Computed values

indium sesquioxide (P6₃/mmc, hexagonal) by PBEsol → calculated minimum direct band gap 1.021 eV; vs experiment: In2O3 (Ia-3): band gap 2.7 eV
zinc-blende CdTe (F-43m), at 4 GPa by r2SCAN → calculated minimum direct band gap 1.425 eV; vs experiment: CdTe (F-43m) at ambient pressure: band gap 1.5 eV (bulk)
CuAl₃As₂Te₂ (P4̄m2, tetragonal) by HISS → calculated minimum direct band gap 1.857 eV
magnesium cadmium selenide (MgCdSe₂) (P4̄m2, tetragonal), -1.2% (001) biaxial strain by HSEsol → calculated minimum direct band gap 2.323 eV
In₂Ga₄NP₄As (P1, triclinic), -0.5% (100) biaxial strain by DD-RSH-CAM → calculated minimum direct band gap 1.037 eV
HgBe3S3Se (R3m), +1% uniaxial strain along [11-20] by PBEsol → calculated minimum direct band gap 1.297 eV
YGaCO (R3̄m, rhombohedral), uniaxial [11̄00] strain of -4.5% by PBEsol → calculated minimum direct band gap 1.455 eV
cesium metaniobate (R3m, rhombohedral) by DSH → calculated minimum direct band gap 6.158 eV
K₂SeS (P6₃mc, hexagonal) by HLE17 → calculated minimum direct band gap 1.967 eV
barium hafnium lead oxide (BaHfPb₂O₆) (P4mm, tetragonal) by r2SCAN → calculated minimum direct band gap 1.682 eV
tin dibromide (C2/m, monoclinic), +1.5% axial strain along [100] at fixed cross-section by HSE06 → calculated minimum direct band gap 2.774 eV; vs experiment: unstrained SnBr2 (Pnma): band gap 3.4 eV (powder, 300 K, diffuse reflectance)
In₂BiSbS₂ (Cm, monoclinic), uniaxial [010] strain of -2% by HSE06+D3(BJ) → calculated minimum direct band gap 1.266 eV, strain energy 1.508 meV per atom, uniaxial normal stress (compression negative) -0.931 GPa